First-principles data

We ran GFN1-xTB (tight binding) on Ga<sub>3</sub>AlAs<sub>3</sub>Sb [Cm, #8] and found that its atomic volume is 24.6 Å3/atom.
We ran PBEsol on CaCdF<sub>4</sub> [C2/m, #12] and found that its atomic volume is 13.2 Å3/atom.
We ran PBEsol on Cd<sub>2</sub>Hg<sub>3</sub>Se<sub>2</sub>Te<sub>3</sub> [Imm2, #44] and found that its atomic volume is 32.1 Å3/atom.
As measured, GaAs (F-43m) has a volume of 22.59 Å³/atom (diffraction). When wurtzite GaAs is calculated with Tersoff (force field), the atomic volume is 22.6 Å3/atom.
We ran PBE on CdZnSe<sub>2</sub> [Cm, #8] and found that its atomic volume is 27.2 Å3/atom.
Experimentally, BaTe (Fm-3m) has a volume of 42.62 Å³/atom (diffraction). When B1 BaTe is calculated with PBE+D4, the atomic volume is 42.3 Å3/atom.
When Na<sub>3</sub>AsP<sub>2</sub>H<sub>18</sub> [P-3m1, #164] is calculated with PBE, the atomic volume is 9.1 Å3/atom.
We ran PBE+D3(BJ) on GeSSe [P3m1, #156] and found that its atomic volume is 20.8 Å3/atom.
As measured, Ag (Fm-3m) has a volume of 17.05 Å³/atom (293 K, diffraction). When Ag [Fm-3m, #225] is calculated with PBE, the atomic volume is 17.8 Å3/atom.
When CdSnAsP [I212121] is calculated with PBE, the atomic volume is 27.7 Å3/atom.
When ZrTiNbN<sub>3</sub> [Imm2, #44] is calculated with PET-OMAD-S (machine-learned potential), the atomic volume is 10.6 Å3/atom.
We ran MEAM (force field) on L12 Ni<sub>3</sub>Pd [Pm-3m, #221] and found that its atomic volume is 12.1 Å3/atom.
When GeSi2 [I-4m2] is calculated with PBE, the atomic volume is 21.5 Å3/atom.
We ran MACE-MPA-0 (machine-learned potential) on La2Ni2In [P4/mbm] and found that its atomic volume is 22.8 Å3/atom.
We ran PBEsol on Ag<sub>2</sub>Ga<sub>2</sub>SeS<sub>3</sub> [C2, #5] and found that its atomic volume is 22.0 Å3/atom.
When Li<sub>3</sub>Bi [Immm, #71] is calculated with vdW-DF2, the atomic volume is 20.3 Å3/atom.
When K<sub>3</sub>RbCd<sub>4</sub>Cl<sub>12</sub> [Im-3m, #229] is calculated with PBE, the atomic volume is 28.9 Å3/atom.
When HgCdSeTe [Pmm2, #25] is calculated with PBE, the atomic volume is 33.4 Å3/atom.
We ran PET-OMAD-S (machine-learned potential) on MgZnO2 [C2/m] and found that its atomic volume is 9.5 Å3/atom.
We ran rev-vdW-DF2 on MoPI [P63mc] and found that its atomic volume is 20.7 Å3/atom.
Measurements on GeZrO4 (I41/a) find a volume of 10.41 Å³/atom (diffraction). We ran PBE on GeZrO4 [Cmmm] and found that its atomic volume is 11.4 Å3/atom.
We ran PBEsol on In<sub>2</sub>GaSb<sub>3</sub> [P3m1, #156] and found that its atomic volume is 32.6 Å3/atom.
When SnGeSi2O8 [Immm] is calculated with PBEsol, the atomic volume is 9.3 Å3/atom.
We ran rev-vdW-DF2 on WSSe [Imm2] and found that its atomic volume is 19.5 Å3/atom.